Computed values

rhombohedral Pt-Pd compound PtPd3 (space group R-3m, #166) by DFT (PBEsol) -> D_calc 14.59 g cm⁻³, mean NN distance 2.738 angstrom, lattice parameter a 2.743 angstrom, lattice parameter c 26.95 angstrom, Pd-site bond length averaged over the 12 nearest neighbours 2.743 angstrom
tetragonal Ti-Mo-Ir-Co compound TiMoIr3Co3 (space group P-4m2, #115) by DFT (PBEsol) -> D_calc 14.62 g cm⁻³, mean NN distance 2.595 angstrom, lattice parameter a 3.711 angstrom, lattice parameter c 7.397 angstrom, Ir-site bond length averaged over the 12 nearest neighbours 2.626 angstrom
tetragonal CrBr2 (chromium bromide) (space group P4_2/mnm, #136), at 3 GPa by rVV10 -> D_calc 4.757 g cm⁻³, mean NN distance 2.588 angstrom, shortest Cr nearest-neighbor distance 2.588 angstrom; vs observed: CrBr2 (monoclinic, C2/m) at ambient pressure: density 4.356 g/cm³ (directly observed density)
tetragonal MnO (manganese oxide) (space group P4_2/mmc, #131) by DFT (PBE) (remark: not the ground state) -> D_calc 5.083 g cm⁻³, mean NN distance 1.974 angstrom, lattice parameter a 3.014 angstrom, lattice parameter c 5.103 angstrom, Mn-site bond length averaged over the 4 nearest neighbours 1.974 angstrom; vs observed: MnO (cubic, Fm-3m): density 5.37 g/cm³ (298 K)
inverse perovskite Lu3InN by DFT (PBEsol) -> D_calc 11.03 g cm⁻³, mean NN distance 2.500 angstrom, lattice parameter a 4.617 angstrom, Lu-site bond length averaged over the 2 nearest neighbours 2.308 angstrom; vs observed: a = 4.672 Å (cubic)
Zn2SSe (space group P3m1), P3m1 order with 12% unlike pairs by DFT (PBE) -> D_calc 4.590 g cm⁻³, mean NN distance 2.403 angstrom, lattice parameter a 3.951 angstrom, lattice parameter c 25.88 angstrom
NiAs-type PtBi (space group P63/mmc) by DFT (PBEsol) -> D_calc 14.83 g cm⁻³, mean NN distance 2.806 angstrom, lattice parameter a 4.364 angstrom, lattice parameter c 5.487 angstrom, Bi-site bond length averaged over the 6 nearest neighbours 2.869 angstrom; vs observed: a = 4.315, c = 5.49 Å (NiAs type, powder, 298 K, X-ray diffraction)
cubic HfPtSi (hafnium platinum silicide) (space group F-43m, #216), under uniaxial strain of +2% in the [001] direction by DFT (PBE) -> D_calc 11.65 g cm⁻³, mean NN distance 2.650 angstrom, shortest Si–neighbor distance in the first coordination shell 2.650 angstrom, maximum distance from Si to its first-shell neighbors 2.650 angstrom, average strain perpendicular to the loading direction -0.720 %
cubic Pt-Mn compound PtMn3 (space group Pm-3m, #221) by DFT (PBEsol) (remark: not the ground state) -> D_calc 12.92 g cm⁻³, mean NN distance 2.539 angstrom, lattice parameter a 3.590 angstrom, Mn-site bond length averaged over the 12 nearest neighbours 2.539 angstrom
trigonal CaGe2 (calcium germanide) (space group P-3m1, #164) by DFT (PBEsol) -> D_calc 4.556 g cm⁻³, mean NN distance 2.688 angstrom, lattice parameter a 4.004 angstrom, lattice parameter c 4.866 angstrom, Ca-site bond length averaged over the 6 nearest neighbours 3.004 angstrom
cubic HfSi (hafnium silicide) (space group F-43m, #216) by DFT (PBE) -> D_calc 6.184 g cm⁻³, mean NN distance 2.621 angstrom, lattice parameter a 6.054 angstrom, shortest Hf nearest-neighbor distance 2.621 angstrom; vs observed: HfSi (FeB type, Pnma): density 10.27 g/cm³
rhombohedral BiAsCr2O6 (space group R3, #146) by DFT (PBE) -> D_calc 6.517 g cm⁻³, mean NN distance 1.975 angstrom, lattice parameter a 5.363 angstrom, lattice parameter c 14.85 angstrom, As-site bond length averaged over the 6 nearest neighbours 2.248 angstrom
cubic BAs (space group F-43m) by DFT (r2SCAN) -> D_calc 5.194 g cm⁻³, mean NN distance 2.072 angstrom, lattice parameter a 4.786 angstrom, As-site bond length averaged over the 4 nearest neighbours 2.072 angstrom; vs observed: density 5.22 g/cm³ (zincblende, 300 K), a = 4.78 Å (powder X-ray diffraction)
rhombohedral PbHgS2 (lead mercury sulfide) (space group R3m, #160) by DFT (LDA) -> D_calc 6.798 g cm⁻³, mean NN distance 2.589 angstrom, lattice parameter a 4.159 angstrom, lattice parameter c 23.09 angstrom, Hg-site bond length averaged over the 4 nearest neighbours 2.533 angstrom
CsMoO3 (space group Pm-3m) by DFT (PBEsol) -> D_calc 7.030 g cm⁻³, mean NN distance 2.181 angstrom, lattice parameter a 4.029 angstrom, O-site bond length averaged over the 2 nearest neighbours 2.014 angstrom
orthorhombic TiWGe2 (titanium tungsten germanide) (space group Pmm2, #25) by DFT (PBE) -> D_calc 9.820 g cm⁻³, mean NN distance 2.674 angstrom, lattice parameter a 3.125 angstrom, cell length b 4.117 angstrom, lattice parameter c 4.955 angstrom, W-site bond length averaged over the 12 nearest neighbours 2.839 angstrom